Calculated properties

Calculations on ScRhPdCu (space group Pmmm, orthorhombic) with PET-OMat-S (machine-learned potential) yield a volume of 15.0 Å³ per atom.
With LDA+U, we obtain for FeP4 (space group C2221) a volume of 13.6 Å³ per atom. Experiment gives it a volume of 14.13 Å³/atom (diffraction).